Computed values

## trigonal SiC (P3m1, No. 156)
PBEsol on HSE06 bands + spin-orbit coupling results
orientation-averaged electron mobility at 300 K: 736.1 cm² V⁻¹ s⁻¹
basal-plane electron mobility at 300 K: 601.0 cm² V⁻¹ s⁻¹
electron mobility along the c axis at 300 K: 1006 cm² V⁻¹ s⁻¹
mean electron mobility in the plane of strain at 300 K: 601.0 cm² V⁻¹ s⁻¹
cross-plane electron mobility (normal to the strained plane, 300 K): 1006 cm² V⁻¹ s⁻¹
Tr(μh)/3 at T = 300 K: 116.5 cm² V⁻¹ s⁻¹
expt.: SiC (4-layer polytype, P63mc): electron mobility = 900 cm²/(V s) (300 K, handbook's upper value for pure samples); SiC (4H, P63mc): electron mobility = 0.1 m²/(V s) (along c), hole mobility = 115 cm²/(V s) (298 K); SiC (6H, P63mc): electron mobility = 400 cm²/(V s) (in the basal plane)

## GaBP2 (R3m), +1.5% uniaxial strain along [11-20]
PBEsol on HSE06 bands + spin-orbit coupling results
orientation-averaged electron mobility at 300 K: 568.3 cm² V⁻¹ s⁻¹
longitudinal electron mobility (parallel to stress, 300 K): 733.7 cm² V⁻¹ s⁻¹
mean electron mobility transverse to the applied stress at 300 K: 485.6 cm² V⁻¹ s⁻¹
Tr(μh)/3 at T = 300 K: 624.4 cm² V⁻¹ s⁻¹
μh along the stress axis at 300 K: 447.4 cm² V⁻¹ s⁻¹
mean transverse hole mobility μh (⊥ loading axis, T = 300 K): 712.9 cm² V⁻¹ s⁻¹

## rock-salt BaSe (Fm-3m, No. 225), -1.5% biaxial strain in the (001) plane
PBEsol on HSE06 bands + spin-orbit coupling results
orientation-averaged electron mobility at 300 K: 44.25 cm² V⁻¹ s⁻¹
mean electron mobility in the plane of strain at 300 K: 44.52 cm² V⁻¹ s⁻¹
cross-plane electron mobility (normal to the strained plane, 300 K): 43.70 cm² V⁻¹ s⁻¹

## tetragonal GaInN2 (P-4m2, No. 115), +2% biaxial strain in the (110) plane
PBEsol on HSE06 bands + spin-orbit coupling results
orientation-averaged electron mobility at 300 K: 3095 cm² V⁻¹ s⁻¹
mean electron mobility in the plane of strain at 300 K: 2967 cm² V⁻¹ s⁻¹
cross-plane electron mobility (normal to the strained plane, 300 K): 3350 cm² V⁻¹ s⁻¹
Tr(μh)/3 at T = 300 K: 221.0 cm² V⁻¹ s⁻¹
μh (strain-plane average, 300 K): 122.1 cm² V⁻¹ s⁻¹
hole mobility perpendicular to the strained plane at 300 K: 418.7 cm² V⁻¹ s⁻¹

## B3 ZnO, at 10 GPa
PBEsol on HSE06 bands + spin-orbit coupling results
orientation-averaged electron mobility at 300 K: 222.4 cm² V⁻¹ s⁻¹
expt.: ZnO (adamantine, P63mc) at ambient pressure: electron mobility = 200 cm²/(V s) (300 K, Hall mobility)

## ZB GaAs, -1.5% biaxial strain in the (111) plane
PBEsol on HSE06 bands + spin-orbit coupling results
orientation-averaged electron mobility at 300 K: 8208 cm² V⁻¹ s⁻¹
mean electron mobility in the plane of strain at 300 K: 8059 cm² V⁻¹ s⁻¹
cross-plane electron mobility (normal to the strained plane, 300 K): 8507 cm² V⁻¹ s⁻¹
Tr(μh)/3 at T = 300 K: 754.1 cm² V⁻¹ s⁻¹
μh (strain-plane average, 300 K): 1004 cm² V⁻¹ s⁻¹
hole mobility perpendicular to the strained plane at 300 K: 254.9 cm² V⁻¹ s⁻¹
expt.: unstrained GaAs (cubic, F-43m): electron mobility = 8500 cm²/(V s) (300 K); unstrained GaAs (zincblende, F-43m): hole mobility = 400 cm²/(V s) (300 K, pure)

## BeHgS2 (R3m)
PBEsol on HSE06 bands + spin-orbit coupling results
orientation-averaged electron mobility at 300 K: 292.9 cm² V⁻¹ s⁻¹
basal-plane electron mobility at 300 K: 238.7 cm² V⁻¹ s⁻¹
electron mobility along the c axis at 300 K: 401.4 cm² V⁻¹ s⁻¹
longitudinal electron mobility (parallel to stress, 300 K): 401.4 cm² V⁻¹ s⁻¹
mean electron mobility transverse to the applied stress at 300 K: 238.7 cm² V⁻¹ s⁻¹
Tr(μh)/3 at T = 300 K: 25.73 cm² V⁻¹ s⁻¹

## rhombohedral InScN2 (R-3m, No. 166)
PBEsol on HSE06 bands + spin-orbit coupling results
remark: doubtful
orientation-averaged electron mobility at 300 K: 110.6 cm² V⁻¹ s⁻¹
basal-plane electron mobility at 300 K: 107.1 cm² V⁻¹ s⁻¹
electron mobility along the c axis at 300 K: 117.6 cm² V⁻¹ s⁻¹
Tr(μh)/3 at T = 300 K: 149.6 cm² V⁻¹ s⁻¹
basal-plane μp at 300 K: 186.0 cm² V⁻¹ s⁻¹
μh,c (300 K): 76.81 cm² V⁻¹ s⁻¹

## rhombohedral B2AsSb (R3m, No. 160), +3% uniaxial strain along [0001]
PBEsol on HSE06 bands + spin-orbit coupling results
orientation-averaged electron mobility at 300 K: 462.1 cm² V⁻¹ s⁻¹
longitudinal electron mobility (parallel to stress, 300 K): 598.4 cm² V⁻¹ s⁻¹
mean electron mobility transverse to the applied stress at 300 K: 394.0 cm² V⁻¹ s⁻¹
Tr(μh)/3 at T = 300 K: 3272 cm² V⁻¹ s⁻¹
μh along the stress axis at 300 K: 1151 cm² V⁻¹ s⁻¹
mean transverse hole mobility μh (⊥ loading axis, T = 300 K): 4333 cm² V⁻¹ s⁻¹

## trigonal GaBNP (P3m1, No. 156), +3.6% biaxial strain in the (0001) plane
PBEsol on HSE06 bands + spin-orbit coupling results
orientation-averaged electron mobility at 300 K: 800.3 cm² V⁻¹ s⁻¹
mean electron mobility in the plane of strain at 300 K: 718.2 cm² V⁻¹ s⁻¹
cross-plane electron mobility (normal to the strained plane, 300 K): 964.6 cm² V⁻¹ s⁻¹
Tr(μh)/3 at T = 300 K: 155.3 cm² V⁻¹ s⁻¹
μh (strain-plane average, 300 K): 197.9 cm² V⁻¹ s⁻¹
hole mobility perpendicular to the strained plane at 300 K: 70.19 cm² V⁻¹ s⁻¹

## B3 BeTe, -2% uniaxial strain along [111]
PBEsol on HSE06 bands + spin-orbit coupling results
orientation-averaged electron mobility at 300 K: 465.3 cm² V⁻¹ s⁻¹
longitudinal electron mobility (parallel to stress, 300 K): 393.6 cm² V⁻¹ s⁻¹
mean electron mobility transverse to the applied stress at 300 K: 501.2 cm² V⁻¹ s⁻¹
Tr(μh)/3 at T = 300 K: 1111 cm² V⁻¹ s⁻¹
μh along the stress axis at 300 K: 1854 cm² V⁻¹ s⁻¹
mean transverse hole mobility μh (⊥ loading axis, T = 300 K): 739.6 cm² V⁻¹ s⁻¹
expt.: unstrained BeTe (zincblende, F-43m): hole mobility = 20 cm²/(V s) (298 K)

## tetragonal AlB2N2P (I-4m2, No. 119)
PBEsol on HSE06 bands + spin-orbit coupling results
orientation-averaged electron mobility at 300 K: 513.2 cm² V⁻¹ s⁻¹
basal-plane electron mobility at 300 K: 687.5 cm² V⁻¹ s⁻¹
electron mobility along the c axis at 300 K: 164.7 cm² V⁻¹ s⁻¹
mean electron mobility in the plane of strain at 300 K: 687.5 cm² V⁻¹ s⁻¹
cross-plane electron mobility (normal to the strained plane, 300 K): 164.7 cm² V⁻¹ s⁻¹
Tr(μh)/3 at T = 300 K: 178.9 cm² V⁻¹ s⁻¹

## cubic BN (F-43m, No. 216), at 4 GPa
PBEsol on HSE06 bands + spin-orbit coupling results
orientation-averaged electron mobility at 300 K: 1239 cm² V⁻¹ s⁻¹
Tr(μh)/3 at T = 300 K: 368.9 cm² V⁻¹ s⁻¹
expt.: BN (cubic, F-43m) at ambient pressure: hole mobility = 500 cm²/(V s) (300 K); BN (zincblende, F-43m): electron mobility = 200 cm²/(V s) (n-type, highest achieved, donor density 6e16 cm-3)

## cassiterite (SnO2), -2.4% biaxial strain in the (001) plane
PBEsol on HSE06 bands + spin-orbit coupling results
orientation-averaged electron mobility at 300 K: 312.2 cm² V⁻¹ s⁻¹
mean electron mobility in the plane of strain at 300 K: 267.5 cm² V⁻¹ s⁻¹
cross-plane electron mobility (normal to the strained plane, 300 K): 401.5 cm² V⁻¹ s⁻¹
expt.: SnO2 (P42/mnm): electron mobility = 250 cm²/(V s) (n-type)

## zinc-blende AlAs (F-43m, No. 216), +0.75% uniaxial strain along [111]
PBEsol on HSE06 bands + spin-orbit coupling results
orientation-averaged electron mobility at 300 K: 443.1 cm² V⁻¹ s⁻¹
longitudinal electron mobility (parallel to stress, 300 K): 473.4 cm² V⁻¹ s⁻¹
mean electron mobility transverse to the applied stress at 300 K: 428.0 cm² V⁻¹ s⁻¹
Tr(μh)/3 at T = 300 K: 223.4 cm² V⁻¹ s⁻¹
μh along the stress axis at 300 K: 107.4 cm² V⁻¹ s⁻¹
mean transverse hole mobility μh (⊥ loading axis, T = 300 K): 281.4 cm² V⁻¹ s⁻¹
expt.: AlAs (F-43m): electron mobility = 280 cm²/(V s) (300 K, weak doping limit); unstrained AlAs (zincblende, F-43m): hole mobility = 100 cm²/(V s)

## InAlN2 (R3m), +0.5% biaxial strain in the (0001) plane
PBEsol on HSE06 bands + spin-orbit coupling results
orientation-averaged electron mobility at 300 K: 1231 cm² V⁻¹ s⁻¹
mean electron mobility in the plane of strain at 300 K: 1167 cm² V⁻¹ s⁻¹
cross-plane electron mobility (normal to the strained plane, 300 K): 1358 cm² V⁻¹ s⁻¹
Tr(μh)/3 at T = 300 K: 51.73 cm² V⁻¹ s⁻¹
μh (strain-plane average, 300 K): 70.36 cm² V⁻¹ s⁻¹
hole mobility perpendicular to the strained plane at 300 K: 14.47 cm² V⁻¹ s⁻¹